Comparing methods with experiment: volume

Cs2TcF6 (P-3m1): calculated: SevenNet-0 (machine-learned potential) 20.2 Å³/atom; PET-MAD-S 1.6 (machine-learned potential) 18.57 Å³/atom; MACE-MPA-0 (machine-learned potential) 20.41 Å³/atom; PET-OMAD-S (machine-learned potential) 18.43 Å³/atom; DFT-LDA 16.74 Å³/atom; DFT (PBEsol) 18.31 Å³/atom; r2SCAN meta-GGA 18.69 Å³/atom | experiment: 18.66 Å³/atom (200 K, diffraction)
PbTe (Fm-3m): calculated: PET-MAD-S 1.6 (machine-learned potential) 35.16 Å³/atom; r2SCAN+rVV10 34.16 Å³/atom; DFT (PBEsol) 33.41 Å³/atom; PET-OMat-S (machine-learned potential) 35.49 Å³/atom; r2SCAN meta-GGA 34.87 Å³/atom; PET-OMAD-S (machine-learned potential) 33.39 Å³/atom; DFT-LDA 32.47 Å³/atom; DFT (PBE) 35.4 Å³/atom | experiment: 33.73 Å³/atom (diffraction); 29.18 Å³/atom (diffraction); 33.90 Å³/atom (diffraction); 33.61 Å³/atom (298 K, diffraction)
Ag(C3H4N2)2(BF4) (P-1): calculated: r2SCAN+rVV10 10.12 Å³/atom; r2SCAN+D4 10.37 Å³/atom | experiment: 11.35 Å³/atom (293 K, diffraction)
kagome-staircase Mn3V2O8: calculated: r2SCAN meta-GGA 11.64 Å³/atom; r2SCAN+U+rVV10 11.75 Å³/atom; PBE+U 12.5 Å³/atom; r2SCAN+U 11.9 Å³/atom | experiment: 11.99 Å³/atom (diffraction); 11.96 Å³/atom (153 K, diffraction)
L21 CuAuZn2: calculated: PET-MAD-S 1.6 (machine-learned potential) 14.13 Å³/atom; SevenNet-l3i5 (machine-learned potential) 14.78 Å³/atom; DFT (PBE) 14.71 Å³/atom; MACE-MPA-0 (machine-learned potential) 14.73 Å³/atom; DFT (PBEsol) 13.93 Å³/atom; PET-OMAD-S (machine-learned potential) 13.91 Å³/atom; RPBE 15.14 Å³/atom; r2SCAN meta-GGA 14.14 Å³/atom | experiment: 14.26 Å³/atom (diffraction); 14.38 Å³/atom (diffraction)
Ba2CdSe3 (Pnma): calculated: r2SCAN meta-GGA 31.7 Å³/atom; MACE-MPA-0 (machine-learned potential) 32.41 Å³/atom; r2SCAN+rVV10 31.04 Å³/atom; DFT (PBEsol) 30.18 Å³/atom | experiment: 30.79 Å³/atom (diffraction)
Na2ZnGeO4 (Pc): calculated: HSE06 hybrid DFT 13.39 Å³/atom; r2SCANh 13.14 Å³/atom; r2SCAN+rVV10 13.06 Å³/atom; r2SCAN meta-GGA 13.23 Å³/atom; the RPA on the volume (on PBEsol's orbitals) 13.33 Å³/atom; DFT (PBE) 13.85 Å³/atom | experiment: 13.26 Å³/atom (diffraction)
rock-salt VN (Fm-3m): calculated: SevenNet-l3i5 (machine-learned potential) 8.774 Å³/atom; DFT-LDA 8.273 Å³/atom; rVV10 8.98 Å³/atom; DFT (PBE) 8.731 Å³/atom; r2SCAN meta-GGA 8.655 Å³/atom; OFR2 8.55 Å³/atom; HSE06 hybrid DFT 8.402 Å³/atom; DFT (PBEsol) 8.466 Å³/atom | experiment: 8.82 Å³/atom (293 K, diffraction)
La2ZrS5 (Pnma): calculated: rVV10 22.58 Å³/atom; r2SCAN meta-GGA 22.19 Å³/atom; PBE0 21.92 Å³/atom; HSE06 hybrid DFT 21.92 Å³/atom; rev-vdW-DF2 21.65 Å³/atom; DFT-LDA 20.63 Å³/atom; DFT (PBE) 22.16 Å³/atom; DFT (PBEsol) 21.1 Å³/atom | experiment: 21.71 Å³/atom (100 K, diffraction)
AlPO4·2H2O (P21/c): calculated: r2SCAN meta-GGA 8.66 Å³/atom; r2SCAN+rVV10 8.52 Å³/atom | experiment: 8.68 Å³/atom (diffraction)
Rb2CoBr4 (Pnma): calculated: r2SCAN+U+rVV10 34.06 Å³/atom | experiment: 35.06 Å³/atom (200 K, diffraction); 35.46 Å³/atom (293 K, diffraction)
IrSe2 (Pnma): calculated: HSE06 hybrid DFT 19.44 Å³/atom; PBE0 19.49 Å³/atom; RPBE 20.68 Å³/atom; DFT (PBE) 20.23 Å³/atom; OFR2 19.54 Å³/atom; LAK 20.56 Å³/atom; HSEsol 19.02 Å³/atom; DFT (PBEsol) 19.41 Å³/atom | experiment: 19.35 Å³/atom (diffraction)
Sr3Sb4S9 (Pna21): calculated: r2SCAN+rVV10 25.04 Å³/atom | experiment: 25.43 Å³/atom (diffraction)
Ag3BO3-I (R32): calculated: HSE06 hybrid DFT 14.48 Å³/atom; DFT (PBE) 14.02 Å³/atom | experiment: 13.59 Å³/atom (diffraction)
Nb3SiTe6 (Pnma): calculated: r2SCAN+rVV10 26.15 Å³/atom; r2SCAN+D4 26.43 Å³/atom | experiment: 25.47 Å³/atom (diffraction)
K6Co2O5 (P42/mnm): calculated: r2SCAN+U 19.64 Å³/atom; PBE+U 20.38 Å³/atom; r2SCAN+rVV10 19.12 Å³/atom | experiment: 19.91 Å³/atom (293 K, diffraction)